First-principles data

At the r²SCAN level, ZnIn₂SnP₄ [No. 121] shows a density of 4.62 g/cm³, an energy above competing phases of 8 meV/atom and a cohesive energy of 3.20 eV/atom.
At the HSE level, BeHgSi₂P₄ [No. 82] shows a calculated band gap of 1.89 eV.
At the r²SCAN level, InB₃O₆(213̄1) surface [No. 186] (remark: may be polar) shows a surface energy of 0.78 J/m2.
At the r²SCAN level, CaNi₂Hg [No. 51] shows a density of 8.47 g/cm³, an energy above competing phases of 52 meV/atom, a cohesive energy of 3.21 eV/atom and a states at Fermi level of 0.70 per eV per atom.
According to HSE, AuSc₇In₈F₄₈ [No. 148] has a calculated band gap of 3.13 eV.
According to r²SCAN, YZnSn [No. 194] has an energy of formation of -0.69 eV/atom.
At the r²SCAN level, SrAcAl [P63/mmc] shows a shear modulus of 22 GPa and a Young's modulus of 55 GPa.
At the G0W0@r²SCAN (with r²SCAN's spin-orbit coupling added) level, Zr3WN6 [Cmc21] shows a calculated least direct gap by G0W0 with spin-orbit coupling of 2.87 eV and a calculated excess of the least direct gap over the band gap by G0W0 with spin-orbit coupling of 0.32 eV.
At the r²SCAN, against HSE06's band edges level, Nᵢ in bismuth tantalate [No. 52] shows a defect's donor level, below the conduction-band bottom of 2.52 eV, a defect's acceptor level, above the valence-band top of 2.55 eV and a defect's deepest level, from the nearer band edge of 1.93 eV.
At the DD-r²SCANH level, RbNdSe₂ [No. 166] (remark: 4f levels left out) shows an excess of the least direct gap over the band gap by DD-r2SCANH of 0.61 eV.
According to an optimally tuned hybrid (PBE-based, with a spin-orbit correction), tungsten dinitride [No. 181] has a calculated excess of the least direct gap over the band gap, by the optimally tuned hybrid of 0.09 eV.
At the r²SCAN level, Ta₂V₃Ge(112̄3) surface [No. 194] shows a surface energy of 2.75 J/m2.
At the r²SCAN level, NdAsO4 [I41/a] shows a volume of 12.7 Å³/atom.
At the r²SCAN level, Li₃ScO₃ [No. 148] shows a calculated band gap of 5.24 eV.
At the r²SCAN+rVV10 level, Ca₂HfO₄ [No. 61] shows a net moment of 0.00 μB/atom.
According to r²SCAN, over all directions, BiInS [No. 12] has a mean electron mass of 0.16 m_e.
At the the study of adsorption in HSE06+D4 (starting from r²SCAN's structures) level, NbIrSi(210) surface [No. 62] shows an adsorption energy of CO by HSE06+D4 of -2.29 eV.
According to r²SCAN, v_{Cu}× in Pt₂Cu₅Ge [No. 55] has a change of the net moment by a vacancy of 0.00 μB.
Experimentally, MnAl2O4 (Fd-3m) has an ordered moment of 3.58 μB (spinel, for Mn, 4.2 K, tetrahedral site, inversion 0.042, not corrected for inversion, neutron diffraction). At the r²SCAN level, galaxite (manganese aluminum oxide) shows a largest atomic moment of 3.95 μB, a magnetisation of 0.00 T and a lead of parallel spins over the best other order of -40 meV per magnetic atom.
At the HSE level, In₃VO₆ [No. 148] shows a volume of 12.3 Å³/atom.
According to r²SCAN+rVV10, Sr₆Ge₂O [No. 14] has an energy of formation of -1.06 eV/atom.
According to r²SCAN, SrPt₅Si₁₂ [No. 12] has a density of 7.67 g/cm³, an energy above competing phases of 15 meV/atom, a cohesive energy of 5.29 eV/atom and a states at Fermi level of 0.16 per eV per atom.
According to r²SCAN, Li₅ReN₄(101) surface [No. 59] has a surface energy of 0.76 J/m2.
According to r²SCAN+rVV10, HgCdTeS [Pna21] has a calculated band gap of 0.58 eV.
Experiment gives Cu3AsS4 (Pmn21) a smallest direct gap of 1.44 eV (optical and photocurrent spectra). According to r²SCAN, Cu3AsS4 [Pmn21] has a calculated least direct gap of 0.16 eV.
At the r²SCAN level, Ca24FeRu5O36 [P-3] shows a shear modulus of 61 GPa and a Young's modulus of 156 GPa.
According to r²SCAN+rVV10, Ca₄S₃ [No. 166] has an energy of formation of -2.09 eV/atom.
According to a hybrid's calculation of manganese's light (HSE06 ΔSCF on r²SCAN+U's structure, scaled to measurement), Ba₃SrTa₂O₉ [No. 194] has an energy of Mn²⁺'s emission of 2.141 eV.
According to HSE, InClF₂ [No. 136] has a calculated band gap of 4.34 eV.
According to r²SCAN, HoPt₂Si [No. 62] has a density of 14.05 g/cm³, an energy above competing phases of -7 meV/atom and a states at Fermi level of 0.36 per eV per atom.
At the B3LYP level, La₇Ag₈GaO₁₆ [No. 8] (remark: without LO-TO splitting) shows a top optical phonon of 634 cm-1.
According to r²SCAN, CoPd₇Si₈ [No. 2] has a net moment of 0.00 μB/atom.